Computed values

Calculations on Pt substituting for Si in 3C-SiC (space group F-43m) (1 in 16) with PBEsol yield a calculated largest gap near EF of 1.001 eV and a calculated highest occupied to lowest unoccupied eigenvalue gap of 0.000 eV. Measurements on undoped SiC (cubic, F-43m) find a band gap of 2.39 eV (300 K).
With r2SCAN, we obtain for Ba2AgGa4Ge3 (space group P-4m2) a mean density of states in a window of roughly ±0.4 eV centred on EF of 0.326 states/eV per atom.
Calculations on Bi at the Se position (site 1 of 3) in Hf2Ti2S5Se3 (space group Pm, monoclinic) (substitution level 1/6) with r²SCAN+D3(BJ) yield a substitution energy E_sub of 2.57 eV.
With optB88-vdW, we obtain for a freestanding sheet of Nb3Se2 (space group I4/mmm, tetragonal) (layer number N = 1) a formation energy from the elements of -0.54 eV per atom.
Calculations on a neutral Ba-on-Ca antisite (next to 12 Al, 3 Ba and 1 Ca) in BaCa3Al8 (space group R3m) (48-atom cell) with HSE06 yield a mean density of states in a window of roughly ±0.4 eV centred on EF of 0.432 states/eV per atom.
With r2SCAN, we obtain for the (0001) face of Sc6Sn2O (space group P-3m1, trigonal) (film thickness 20.4 Å) a mean nearest-neighbor separation of 2.426 Å, a slab thickness d between the centres of the outermost atoms of 18.16 Å and a closest atom–atom distance of 2.208 Å.
Calculations on Cl substituting for O in CmO2 (space group Fm-3m) (1 in 16) with LDA+U (remark: doubtful) yield a mean density of states in a window of roughly ±0.4 eV centred on EF of 0.544 states/eV per atom and a spin polarization near the Fermi level of 99.64 %.
With EV93, we obtain for the (11-20) face of Sc2In2S (space group R-3m, rhombohedral) (film thickness 3.5 Å) a calculated energy gap of 0.00 eV.
Calculations on Rb2MgZnAu2Te4 (space group C222, orthorhombic) with OFR2 (remark: doubtful: it includes the strain energy of another functional's geometry) yield a ΔH_mix relative to RbMgAuTe2 (Cmme) and RbZnAuTe2 (Cmme) of -0.364 meV per atom.
With PBEsol, we obtain for HgZnS2 (space group Pmc2_1, orthorhombic) a softest optical mode frequency at q = 0 (negative if unstable) of 26.60 cm-1.
With CAM-B3LYP, we obtain for S substituting for O (next to 2 Nb) in KNbO3 (space group P4mm) (1 in 24) a calculated largest gap near EF of 4.936 eV and a calculated highest occupied to lowest unoccupied eigenvalue gap of 4.936 eV.
With r2SCAN, we obtain for the (010) face of TlInTiF6 (space group Cm, monoclinic) (film thickness 9.1 Å) a γ_surf of 0.13 J/m2.
Calculations on the (001) face of LaSn (space group Cmcm, orthorhombic) (film thickness 6.6 Å) with SevenNet-l3i5 (machine-learned potential) yield a γ_surf of 0.58 J/m2.
With r²SCAN+SOC, we obtain for a neutral Nb vacancy (next to 2 Ge and 12 Nb) in Nb8Ge (space group Fmmm) (36-atom cell) a mean density of states in a window of roughly ±0.4 eV centred on EF of 0.931 states/eV per atom.
With HSEsol, we obtain for the (10-10) surface of MgZn2F6 (space group P-31m) (4.4 Å film) a calculated energy gap of 6.43 eV.
With HSE06, we obtain for the (10-10) face of V3Mo3Sb2 (space group R32, rhombohedral) (film thickness 10.1 Å) (remark: doubtful: it includes the strain energy of another functional's geometry) a γ_surf of 2.22 J/m2.
Calculations on neutral interstitial Zn in Cd5Zn3Se8 (space group Cm, monoclinic) (vs. pure elements, 32 atoms/cell) with SCAN+rVV10 (remark: doubtful: it includes the strain energy of another functional's geometry) yield a formation enthalpy of 1.89 eV.
Calculations on the (110) surface of Si4C (space group I41/amd) (9.9 Å film) with BEEF-vdW yield a mean density of states in a window of roughly ±0.2 eV centred on EF of 0.215 states/eV per atom.
With MS-PBEl, we obtain for BaCa2MgSe4 (space group Cmcm, orthorhombic) a calculated largest gap near EF of 2.366 eV and a calculated highest occupied to lowest unoccupied eigenvalue gap of 2.366 eV.
With GW (G0W0@r²SCAN), we obtain for AgLiCdSiSeS3 (space group P1, triclinic) a calculated energy gap of 2.77 eV.
With B3LYP, we obtain for H at the O position (4-fold site) in monoclinic Ba2BiTaO6 (substitution level 1/18) (remark: doubtful: the cell isn't fully relaxed) a calculated largest gap near EF of 1.973 eV, a calculated highest occupied to lowest unoccupied eigenvalue gap of 1.542 eV, a net magnetic moment of the simulation cell (spin only) of 1 Bohr magnetons and a maximum site-projected spin moment of 0.204 Bohr magnetons. As measured, Ba2BiTaO6 (R-3) has a band gap of 3.2 eV (film, 40 nm, optical absorption).
With r2SCAN, we obtain for a neutral Y-on-In antisite in Y4InSnC2 (space group P-6m2) (32-atom cell, from the pure elements) (remark: doubtful) a formation enthalpy of 0.73 eV.
Calculations on Ti2Ni2Al (space group P4/mbm, tetragonal) with LDA yield a mean density of states in a window of roughly ±0.4 eV centred on EF of 0.702 states/eV per atom.
Calculations on Fe6GeGa (space group P-6m2, hexagonal) with optB88-vdW yield a calculated energy gap of 0.00 eV.